Simulation summary

Bi2FeScO6 in P4/mmm, #123 was studied in r2SCAN (remark: doubtful), where its magnetization M equals 0.2 μB per atom.

Ca4Ag3Ge in R-3m, #166 (+0.8% uniaxial strain parallel to [11-20]) was studied in r2SCAN, where its c equals 25.60 Å, its density equals 4.674 g/cm3, its mean nearest-neighbour distance equals 3.122 Å, its minimum first-shell coordination distance d_min of Ge equals 3.124 Å, its longest Ge bond length in the first coordination shell equals 3.155 Å and its average lateral strain equals -0.202 %.

Within HSE06, Pb2CdSn3S6 in C2/m (-3% uniaxial strain along [100]) is found to have a theoretical Eg (direct) of 0.629 eV.

Within r2SCAN, Ge2HgS2Te in P-3m1, #164 is found to have a cell volume per atom of 22 Å³/atom.

iridium(IV) fluoride in Fdd2, #43 (under 5 GPa) was studied in SCAN+rVV10, where its magnetization M equals 0.2 μB per atom.

K2SCl4I2 in I4/mmm, #139 was studied in r2SCAN, where its electron band mass equals 0.35 m_0.

ordered Mg0.5Hg0.5Se in Pm, #6 was studied in PBEsol+D3(BJ) (remark: doubtful: it includes the strain energy of another functional's geometry), where its ΔE vs. Cm order equals 2.407 meV/atom.

ordered ZrS0.2Se1.8 in P3m1, #156 was studied in LDA, where its theoretical energy band gap equals 0.2 eV.

Within LDA, Mn3N2 in I4/mmm (remark: not the ground state) is found to have a magnetization M of 1.2 μB per atom.

Ti2Ir3CuSi4 in P-4m2 was studied in OFR2, where its density of states within about 0.2 eV of the Fermi energy equals 0.651 states/eV per atom.

Eu3ScPt4 in P4/mmm was studied in SevenNet-0 (machine-learned potential), where its Voigt–Reuss–Hill shear modulus equals 16.10 GPa, its aggregate Young's modulus Y (VRH) equals 45.29 GPa, its elastic stiffness c11 equals 89.76 GPa, its elastic stiffness c12 equals 74.63 GPa, its elastic stiffness c13 equals 72.19 GPa and its elastic stiffness c33 equals 110.2 GPa.

Within HSE06, ordered YTe0.5S0.5 in P63/mmc, #194 (remark: without LO-TO splitting) is found to have a maximum zone-center phonon frequency (no LO-TO splitting) of 318 cm⁻¹.

Hf3Pd2Al3 in P-62m, #189 (-2% uniaxial strain parallel to [1-100]) was studied in PET-MAD-S 1.6 (machine-learned potential), where its cell volume per atom equals 18 Å³/atom.

CH7P7O4 in Pc, #7 was studied in rVV10, where its minimum first-shell coordination distance d_min of P equals 1.420 Å and its longest P bond length in the first coordination shell equals 2.281 Å.

Within HSE06+D3(BJ), C5H6N2O5 in P-1, #2 (under 3 GPa) (remark: doubtful) is found to have an electron band mass of 3.95 m_0.

Mg4Sn3GeAs8 in P1, #1 was studied in r2SCAN, where its cell volume per atom equals 27 Å³/atom.

TiTaRu2Al4 in P4mm was studied in HSE06, where its density of states within about 0.2 eV of the Fermi energy equals 0.410 states/eV per atom.

Within PET-MAD-S 1.6 (machine-learned potential), CaYAu2Sn2 in P-3m1, #164 is found to have an elastic stiffness c44 of 28.93 GPa, a polycrystalline Poisson's ratio ν (Hill average) of 0.284, a polycrystalline longitudinal elastic wave velocity vl of 3.344 km/s, a polycrystalline transverse sound velocity of 1.835 km/s and an elastic Debye temperature θD of 210.3 K.

HfZr3Pb2As2 in P3m1 (on the lattice of HfZr3Sb2As2) was studied in HSEsol, where its theoretical energy band gap equals 0.0 eV.

Sc4GeTe3 in Cmmm (Immm order with 42% unlike pairs) was studied in PBEsol, where its density of states within about 0.4 eV of the Fermi energy equals 0.478 states/eV per atom and its ΔE vs. Cmmm order equals 0.000 meV/atom.

Within PBEsol, CrTe5 in Cmmm, #65 is found to have a density of 6.591 g/cm3, a mean nearest-neighbour distance of 2.874 Å, an a-axis lattice constant of 4.058 Å, a lattice constant b of 14.37 Å, a c of 5.962 Å and an average distance from the Cr site to its 6 nearest neighbors of 2.827 Å.

Sc3Au2In in P4/mmm, #123 was studied in HSE06 (remark: doubtful: it includes the strain energy of another functional's geometry), where its E_form equals -0.7 eV per atom.

Within PBEsol, Ta6PdPt in Pm-3 is found to have a density of states within about 0.2 eV of the Fermi energy of 1.048 states/eV per atom.

Within GFN1-xTB (tight binding), ordered Ge0.8Si0.2C in Cm, #8 (+1.5% uniaxial strain parallel to [010]) is found to have a density of states within about 0.2 eV of the Fermi energy of 0.115 states/eV per atom.

Within HSEsol, CsRbMgCrH6 in P3m1, #156 (ferromagnetic) is found to have a theoretical energy band gap of 1.9 eV.

Within r2SCAN, Mn4HgS4Te in Cm, #8 is found to have a magnetization M of 2.0 μB per atom.

Within SCAN, β-manganese monoboride (biaxially strained by +1.5% in the (010) plane) is found to have a density of states within about 0.2 eV of the Fermi energy of 0.235 states/eV per atom, a degree of spin polarisation around EF of -29.32 % and a largest atomic spin magnetic moment of 2.334 μ_B.

Within r2SCAN, RhSn2 in I4/mcm, #140 (+2% (001) biaxial strain, out-of-plane dimension fixed) is found to have a mean nearest-neighbour distance of 2.844 Å, a minimum first-shell coordination distance d_min of Rh of 2.844 Å and a longest Rh bond length in the first coordination shell of 2.864 Å.

Sc2Y2GaN5 in R-3m was studied in PBEsol0 (remark: without LO-TO splitting), where its maximum zone-center phonon frequency (no LO-TO splitting) equals 665 cm⁻¹.

Ca6MoWO12 in R-3 was studied in TASK, where its theoretical energy band gap equals 3.5 eV.

Sc6O in P-31m, #162 (biaxially strained by -1.2% in the (0001) plane) was studied in r2SCAN, where its cell volume per atom equals 21 Å³/atom.

elemental sulfur in P42/mnm, #136 was studied in r2SCAN+D3(BJ), where its cell volume per atom equals 23 Å³/atom. In experiments on S (Fddd), the volume is 25.32 Å³/atom (diffraction).